Simulation summary

1. monoclinic Sc₅GaN₆ (C2/m), cadmium incorporated on the scandium sublattice (site 1 of 3), 1 in 10: PBEsol a 16.29 Å, cell parameter along the b axis 3.147 Å, c 5.456 Å, doped-site bond distance d_avg, averaged over the 6 nearest neighbours 2.331 Å, volume change per atom 1.395 %
2. RuIrSi4 (P4/mmm), Co substituting for Ru, 1 in 4: PBE a 3.997 Å, c 5.681 Å, doped-site bond distance d_avg, averaged over the 8 nearest neighbours 2.327 Å, volume change per atom -1.891 %
3. Ti8C5 (R-3m), N substituting for C (site 2 of 3), 1 in 20: PBEsol a 6.065 Å, c 14.72 Å, doped-site bond distance d_avg, averaged over the 6 nearest neighbours 2.131 Å, volume change per atom -0.356 %
4. monoclinic TiNbCu₂ (P2/m): PBEsol a 4.786 Å, cell parameter along the b axis 2.652 Å, c 8.840 Å, ρ_calc 7.927 g/cc, mean nearest-neighbor separation 2.642 Å, conventional unit-cell parameter β 90.11 °
5. orthorhombic CoNiSi₂ (Pmmm), platinum incorporated on the cobalt sublattice, under -3.6% of biaxial strain in the (100) plane, 1 in 8: PBEsol a 2.673 Å, cell parameter along the b axis 3.057 Å, c 5.345 Å, doped-site bond distance d_avg, averaged over the 14 nearest neighbours 2.661 Å, volume change per atom 2.943 %
6. zinc-blende tantalum carbide: r²SCAN a 4.812 Å, ρ_calc 11.50 g/cc, mean nearest-neighbor separation 2.084 Å, shortest interatomic distance 2.084 Å [experiment: TaC (Fm-3m): density 14.48 g/cm³ (theoretical (fully dense))]
7. trigonal WMoSe₃Te (P3m1), arsenic incorporated on the selenium sublattice (site 2 of 6), 1 in 18: PBE+D3(BJ) a 3.335 Å, c 25.60 Å, doped-site bond distance d_avg, averaged over the 3 nearest neighbours 2.526 Å, volume change per atom -0.829 %
8. CoNiSi4 (P4/mmm), under -1% of biaxial strain in the (001) plane: PBEsol a 3.733 Å, c 5.398 Å
9. vacancy-ordered double perovskite cesium platinum iodide: PBEsol a 11.28 Å [experiment: a = 11.158 Å (diffraction)]
10. monoclinic In₃Sb₂As (P2₁): PBE a 6.493 Å, cell parameter along the b axis 6.494 Å, c 10.23 Å
11. La2O2Te (I4/mmm): PBEsol a 4.081 Å, c 12.96 Å, ρ_calc 6.731 g/cc, mean nearest-neighbor separation 2.598 Å, mean nearest-neighbour (NN) distance of oxygen for a coordination number of 4 2.363 Å [experiment: a = 4.113, c = 13.08 Å (diffraction)]
12. orthorhombic TiSnS₄ (Imma), indium incorporated on the tin sublattice, 1 in 6: PBEsol a 6.758 Å, cell parameter along the b axis 7.362 Å, c 10.24 Å, doped-site bond distance d_avg, averaged over the 6 nearest neighbours 2.622 Å, volume change per atom 0.003 %
13. zircon-type hafnium silicate, antimony incorporated on the hafnium sublattice, 1 in 6: PBE a 6.642 Å, c 6.036 Å, doped-site bond distance d_avg, averaged over the 8 nearest neighbours 2.257 Å, volume change per atom 1.153 %
14. MgZn2O3 (Cm), Ni substituting for Zn (site 2 of 4), 1 in 12: PBE a 11.91 Å, cell parameter along the b axis 3.286 Å, c 7.737 Å, doped-site bond distance d_avg, averaged over the 4 nearest neighbours 1.997 Å, volume change per atom -0.117 %
15. Bi2Sb2Se3Te3 (Cm): PBE a 21.27 Å, cell parameter along the b axis 4.258 Å, c 7.371 Å, ρ_calc 6.418 g/cc, mean nearest-neighbor separation 2.935 Å, conventional unit-cell parameter β 96.79 °
16. cubic PbGe (F4̄3m): PBEsol a 6.309 Å
17. cubic Si₄GeC₃ (P4̄3m), phosphorus incorporated on the silicon sublattice, 6.25% P: PBEsol a 4.656 Å, doped-site bond distance d_avg, averaged over the 4 nearest neighbours 1.965 Å, volume change per atom -0.538 %
18. trigonal SnGeSi₄ (P3m1), arsenic incorporated on the silicon sublattice (next to 4 Si), 1 in 16: r²SCAN a 4.028 Å, c 9.793 Å, doped-site bond distance d_avg, averaged over the 4 nearest neighbours 2.487 Å, volume change per atom 0.556 %
19. orthorhombic ordered Na₀.₅Li₀.₅C (Imm2): PBE a 4.080 Å, cell parameter along the b axis 5.080 Å, c 5.990 Å, ρ_calc 1.443 g/cc, mean nearest-neighbor separation 1.822 Å, shortest interatomic distance 1.262 Å
20. tetragonal Sr₂ZnMoO₆, vanadium incorporated on the molybdenum sublattice, 1 in 4: r²SCAN a 5.544 Å, c 7.950 Å, doped-site bond distance d_avg, averaged over the 6 nearest neighbours 1.881 Å, volume change per atom -1.502 %
21. 2H-tantalum disulfide, arsenic incorporated on the sulfur sublattice, 1 in 16: PBE+D3(BJ) a 3.305 Å, c 11.99 Å, doped-site bond distance d_avg, averaged over the 3 nearest neighbours 2.604 Å, volume change per atom -0.086 %
22. Mg2OsH6 (Fm-3m), Na substituting for Mg, 1 in 8: PBEsol a 6.671 Å, doped-site bond distance d_avg, averaged over the 12 nearest neighbours 2.380 Å, volume change per atom 2.663 %
23. monoclinic HfTiSe₂Te₂ (P2/m): PBE+D3(BJ) a 6.310 Å, cell parameter along the b axis 3.663 Å, c 6.417 Å, ρ_calc 7.165 g/cc, mean nearest-neighbor separation 2.658 Å, conventional unit-cell parameter β 92.18 °
24. In2GaSbAs2 (P3m1): PBE a 4.384 Å, c 10.73 Å
25. ScGeSbTe4 (R3m): rev-vdW-DF2 a 4.184 Å, c 41.51 Å
26. trigonal HfSnSe₄ (P3̄m1), niobium incorporated on the tin sublattice, 16.7% Nb: r2SCAN+D3(BJ) a 3.783 Å, c 24.80 Å, doped-site bond distance d_avg, averaged over the 6 nearest neighbours 2.610 Å, volume change per atom -0.429 %
27. NbW₃S₄Se₄, 2D slab: r²SCAN a 6.611 Å, cell parameter along the b axis 11.42 Å, mean nearest-neighbor separation 2.454 Å, geometric thickness (center to center of the outermost atoms) 3.428 Å, mean nearest-neighbour (NN) distance of sulfur for a coordination number of 3 2.417 Å
28. pyrargyrite (silver thioantimonite): LDA a 10.44 Å, c 9.091 Å [experiment: a = 11.052, c = 8.718 Å (pyrargyrite)]
29. rhombohedral Ti₂Pt₂GeSi (R3m): r²SCAN a 4.175 Å, c 20.48 Å, ρ_calc 9.452 g/cc, mean nearest-neighbor separation 2.536 Å, shortest interatomic distance 2.516 Å
30. tetragonal In₂SbBi (P4mm): PBE a 4.913 Å, c 4.991 Å
31. orthorhombic NbTi₃Si₄ (Pmmm), hafnium incorporated on the titanium sublattice (site 1 of 3), under +1% of biaxial strain in the (001) plane (on the ordered crystal's own axes), 16.7% Hf: PBEsol a 3.584 Å, cell parameter along the b axis 4.355 Å, c 7.587 Å, doped-site bond distance d_avg, averaged over the 12 nearest neighbours 2.827 Å, volume change per atom 1.098 %
32. orthorhombic tantalum pentoxide (Pmmn), chlorine incorporated on the oxygen sublattice (site 3 of 3), 10% Cl: PBEsol a 3.844 Å, cell parameter along the b axis 14.09 Å, c 3.845 Å, doped-site bond distance d_avg, averaged over the 2 nearest neighbours 2.466 Å, volume change per atom 7.907 %